With PBEsol, we obtain for ordered Sr0.5Ca0.5YAu2Zn2 (space group C2/m, No. 12) a density of states within about 0.4 eV of the Fermi level of 0.621 states/eV per atom, a shear modulus (Hill average) of 23.41 GPa, a Young's modulus (Hill average) of 62.88 GPa, a highest zone-centre vibration of the computed cell of 193.2 cm⁻¹, an energy of mixing from SrYAu2Zn2 and CaYAu2Zn2 in the P-3m1 structure of 4.633 meV/atom and a Poisson's ratio (Hill average) of 0.343.
Calculations on AlB2-type chromium diboride (+2.25% isotropic strain within the (11-20) plane) with SOGGA yield a volume of 7.5 Å³/atom. As measured, unstrained CrB2 (P6/mmm) has a volume of 7.82 Å³/atom (diffraction).
Calculations on ordered HgSe0.5Te0.5 (space group Pmm2, No. 25) with PBEsol yield a volume of 31.6 Å³/atom.
Calculations on KLaBaF6 (space group P3) with PBEsol yield an energy of formation of -3.79 eV/atom.
With r2SCAN, we obtain for Al5AgNbTi (space group P4/mmm, No. 123) a density of 4.906 g/cm³, a mean distance to the nearest neighbour of 2.733 Å, a lattice constant a of 3.865 Å, a lattice constant c of 8.691 Å and a mean distance from the Ag site to its 12 nearest neighbours of 2.849 Å.
With PBEsol, we obtain for Nb2Ta2AsN3 (space group Pmm2, No. 25) (-0.8% isotropic strain within the (001) plane) a volume of 12.1 Å³/atom.
With r2SCAN, we obtain for K2NiF4-type calcium orthosilicate (+1% isotropic strain within the (100) plane) a lattice constant c of 11.76 Å, a density of 3.814 g/cm³, a mean distance to the nearest neighbour of 1.952 Å, a shortest distance from Si to its first shell of neighbours of 1.771 Å, a longest distance from Si to its first shell of neighbours of 1.818 Å and a strain normal to the (100) plane of -0.698 %. In experiments on Ca2SiO4 (K2NiF4 type, I4/mmm), a = 3.564, c = 11.66 Å (synthesized at 22-26 GPa, powder X-ray diffraction). In experiments on unstrained Ca2SiO4 (phase not stated), the density is 2.97 g/cm³ (293 K, approximate).
Calculations on ordered LiI0.5Br0.5 (space group I-42d, No. 122) with PBEsol yield a bulk modulus of 18 GPa.
Calculations on ordered In2Sb0.5As0.5Bi (space group I-4, No. 82) with MACE-MPA-0 (machine-learned potential) yield an energy of formation of -0.07 eV/atom.
With AM05, we obtain for NiRh5 (space group P4/mmm, No. 123) (-2% axial strain in the [001] direction) a density of states within about 0.2 eV of the Fermi level of 1.403 states/eV per atom, an energy relative to the unstrained cell of 4.257 meV/atom and a uniaxial stress, positive in tension of -5.356 GPa.
With r2SCAN50, we obtain for Ga5N3O3 (space group Pmm2, No. 25) a volume of 12.0 Å³/atom.
Calculations on GaMo2C (space group R3m, No. 160) with HSE06 yield a density of states within about 0.2 eV of the Fermi level of 0.356 states/eV per atom and a mean Fermi velocity of 6.141 10⁵ m/s.
With r2SCAN, we obtain for IrNiCu2 (space group Pmm2) a lattice constant a of 2.579 Å, a lattice constant b of 3.613 Å, a lattice constant c of 5.172 Å, a density of 13.02 g/cm³ and a mean distance to the nearest neighbour of 2.532 Å.
With DD-RSH-CAM, we obtain for CaZrGeO5 (space group C2/c) (-0.8% biaxial strain in the (001) plane) a theoretical band gap of 7.51 eV.
Calculations on AlIrRuZr (space group F-43m, No. 216) with PET-OMat-S (machine-learned potential) yield an energy of formation of -0.88 eV/atom.
Calculations on KYIn2Br6 (space group R3) with PET-OMat-S (machine-learned potential) yield a volume of 39.9 Å³/atom.
With r2SCAN, we obtain for PbSrS2O8 (space group P-3m1, No. 164) (in the SrCaS2O8 lattice) a theoretical smallest direct gap of 4.934 eV.
With PBEsol, we obtain for Al4MoTi3 (space group C2/m, No. 12) an energy of formation of -0.37 eV/atom.
Calculations on MoO2I2 (space group C2/c, No. 15) (pressure: 4 GPa) with r2SCAN+rVV10 yield a volume of 22.6 Å³/atom.
Calculations on MnTe (manganese monotelluride) (space group Cmc21, No. 36) (+2.4% axial strain in the [100] direction) with LDA (VWN) yield a net moment of 0.00 μB/atom.
With SevenNet-0 (machine-learned potential), we obtain for CdHfO3 (space group R-3) a volume of 13.6 Å³/atom.
With WC, we obtain for CsGaH4 (space group F-43m) a theoretical smallest direct gap of 4.824 eV.
With HSE06, we obtain for AlInGa4P2As4 (space group C222) a highest zone-centre vibration of the computed cell of 382.9 cm⁻¹ and an energy of mixing from InGa2PAs2 and AlGa2PAs2 in the I-4m2 structure of 0.377 meV/atom.
With PBEsol, we obtain for ordered Mg2Si0.5Ge0.5 (space group R-3m, No. 166) (remark: without LO-TO splitting) a top optical phonon of 284 cm-1.
Calculations on ordered Sc0.25Al0.75N (space group Amm2, No. 38) (+1% isotropic strain within the (010) plane) with r2SCAN yield a volume of 11.6 Å³/atom.
With r2SCAN, we obtain for Ag3Cs3P2 (space group R-3m, No. 166) a static permittivity of 11.3.
Calculations on CrB-type YGe with HSEsol yield a lowest optical phonon at the zone centre (negative if imaginary) of 114.7 cm⁻¹.
With HISS, we obtain for ordered CuIn0.5Al0.5S2 (space group I-42m, No. 121) (-4.5% axial strain in the [001] direction) a lowest optical phonon at the zone centre (negative if imaginary) of 79.40 cm⁻¹.
Calculations on GaZr2Si2 (space group C2/c, No. 15) with r2SCAN yield an energy of formation of -0.72 eV/atom.
Calculations on Sr2YAgS4 (space group P2/m) (on the lattice of Sr2YAgSe4) with PBEsol yield a lowest optical phonon at the zone centre (negative if imaginary) of -47.87 cm⁻¹, a mean electronic relative permittivity of 6.016 and a long-wavelength refractive index (mean over directions) of 2.453.
Calculations on CaBaOSe (space group P63mc, No. 186) with SevenNet-0 (machine-learned potential) yield a shear modulus (Hill average) of 16.91 GPa, a Young's modulus (Hill average) of 45.01 GPa, an elastic constant C11 of 70.31 GPa, an elastic constant C12 of 35.78 GPa, an elastic constant C13 of 34.80 GPa and an elastic constant C33 of 52.29 GPa.
Calculations on BiO2 (dibismuth tetroxide) (space group C2/c, No. 15) with DD-RSH-CAM yield a theoretical smallest direct gap of 2.985 eV. Experimentally, it has an optical gap of 2.0 eV (at an unstated temperature).